At the RPBE//rev-vdW-DF2 level, shcherbinaite (vanadium pentoxide) (remark: not checked against measurements; has imaginary modes) shows a formation energy of -2.2 eV per atom. As measured, it has a formation enthalpy of -1550 kJ/mol.
At the optB88-vdW//rev-vdW-DF2 level, nickel oxide in R-3m (remark: not checked against measurements; open d shells are described poorly without a U) shows a formation energy of -0.8 eV per atom. As measured, it has a formation enthalpy of -239.7 kJ/mol, or -1.242 eV/atom (powder, 298 K, experimental value from Kubaschewski's thermochemical tables).
According to rev-vdW-DF2, D022 niobium trialuminide has a formation energy of -0.4 eV per atom.
At the rev-vdW-DF2 level, Ni3Si2 in Cmcm shows a formation energy of -0.5 eV per atom. In experiments on Ni3Si2 (Cmc21), the formation enthalpy is -55.5 kcal/mol (298 K).
At the RPBE//rev-vdW-DF2 level, γ-molybdenum monocarbide in P-6m2 (remark: not checked against measurements) shows a formation energy of -0.1 eV per atom. Experiment gives it a formation enthalpy of -8.4 kJ/mol (simple hexagonal, 298 K).
According to optB88-vdW//rev-vdW-DF2, ScB12 in Fm-3m (remark: not checked against measurements) has a formation energy of -0.2 eV per atom.
According to optB88-vdW//rev-vdW-DF2, D022 tantalum trialuminide in I4/mmm has a formation energy of -0.3 eV per atom. Experiment gives Al3Ta (I4/mmm) a formation enthalpy of -26.1 kcal/mol (298 K).
According to r²SCAN, scandium trialuminide in Pm-3m has a formation energy of -0.5 eV per atom. When it is measured, the formation enthalpy is -174 kJ/mol, or -0.451 eV/atom (L12 ordered cubic, 300 K).
According to r2SCAN+rVV10//rev-vdW-DF2, V6Si5 in Ibam has a formation energy of -0.6 eV per atom. Measurements on it find a formation enthalpy of -542 kJ/mol (298 K, Knudsen effusion mass spectrometry).
According to RPBE//rev-vdW-DF2, Pt3I8 in P4_12_12 (remark: not checked against measurements) has a formation energy (from solid Pt and I₂ gas) of -0.1 eV per atom.
According to PBEsol on r2SCAN geometries, Ta2AlC in P6_3/mmc has a formation energy (against diamond) of -0.6 eV per atom.
According to rev-vdW-DF2, alpha-molybdenum monoboride (remark: not checked against measurements) has a formation energy of -0.5 eV per atom. As measured, it has a formation enthalpy of -104 kJ/mol, or -0.538 eV per atom (at 298 K).